GW (G0W0@PBE) predicts that calcium fluoride (Fm-3m) has a calculated energy gap of 10.64 eV. In experiments on it, the band gap is 11.6 eV.
r²SCAN+rVV10 predicts that WMoS2Se2 (P3m1) has a calculated energy gap of 0.81 eV. Experiment gives WMoS2Se2 (alloy, P63/mmc) an optical gap of 1.74 eV (nanostructure, UV-Vis absorbance).
HSE06@PBE gives LuAP (P6₃/mmc) a calculated energy gap of 5.50 eV.
DFT (PBEsol) predicts that GaTi₃ (I4/mmm) has a calculated energy gap of 0.00 eV.
PBE+D3(BJ) gives Ba3ZnP2S (P4/mmm) (at 0.5 GPa) a calculated energy gap of 0.39 eV.
PBE+D3(BJ) predicts that ReMo₂WS₈ (Pmm2) (uniaxial strain ∥ [001]: +0.75%) has a calculated energy gap of 0.00 eV.
HSE06 hybrid DFT predicts that GaSc₅N₆ (P4/mmm) has a calculated energy gap of 1.06 eV.
WC predicts that Co₂TaCu (P4/mmm) has a calculated energy gap of 0.00 eV.
HSE06 hybrid DFT gives BTO (Amm2) a calculated energy gap of 3.56 eV. In the lab, BaTiO3 (tetragonal, P4mm) shows a band gap of 3.3 eV.
WC gives tetragonal calcium titanium oxide a calculated energy gap of 2.29 eV. When CaTiO3 (perovskite, Pnma) is measured, the band gap is 3.5 eV (approximate).
r²SCAN+D3(BJ) gives SnZn₂Cd (F-43m) a calculated energy gap of 0.00 eV.
DFT-LDA gives CuYTe₂ (P3m1) (-1.2% isotropic strain within the (10-10) plane) a calculated energy gap of 0.29 eV. Measurements on unstrained CuYTe2 (low-temperature trigonal, P-3m1) find a band gap of 0.6 eV (ceramic).
GW (G0W0@PBE) predicts that HfSSe (P3m1) (under uniaxial strain of +1.5% in the [1-100] direction, other dimensions fixed) has a calculated energy gap of 1.33 eV.
HSE06 hybrid DFT gives MgZnO2 (P3m1) a calculated energy gap of 3.40 eV. As measured, Mg0.5Zn0.5O (alloy) has a band gap of 4.5 eV (film, metastable solid solution).
PBE0@PBE predicts that Ga₃In₉Se₆TeS₅ (P31m) has a calculated energy gap of 1.95 eV.
HSE06 hybrid DFT predicts that h-BN (P63/mmc) has a calculated energy gap of 4.82 eV. When BN (P63/mmc) is measured, the band gap is 6.0 eV (hexagonal (α-BN), approximate).
DFT (PBE) predicts that NbTiCN (Cm) (+1.5% biaxial strain parallel to (001), zero out-of-plane strain) has a calculated energy gap of 0.00 eV.
SCAN predicts that PZT 50/50 (Pmm2) (+2.25% isotropic strain within the (010) plane) has a calculated energy gap of 2.70 eV.
HSE06@PBE gives MoW₂O₉ (P-3m1) a calculated energy gap of 1.93 eV.
PBE0@PBE predicts that MgZn3O4 (P3m1) (-1% uniaxial strain along [0001]) has a calculated energy gap of 3.76 eV. When MgZn3O4 (alloy, P63mc) is measured, the band gap is 3.83 eV (film, optical absorption).
DFT-LDA predicts that Hf2Pt2SSe7 (P3m1) has a calculated energy gap of 0.00 eV.
PBE0@PBE gives Si₅GeN₈ (Pm) (+1% isotropic strain within the (001) plane) a calculated energy gap of 6.01 eV.
GW (G0W0@PBE) predicts that wurtzite AlSb (P63mc) has a calculated energy gap of 1.56 eV. When AlSb (phase not stated) is measured, the band gap is 1.6 eV (indirect, conduction minimum at X).
DFT (PBEsol) predicts that LaIr3Ge2 (P6/mmm) (+3% uniaxial strain along [1-100], other dimensions held) has a calculated energy gap of 0.00 eV.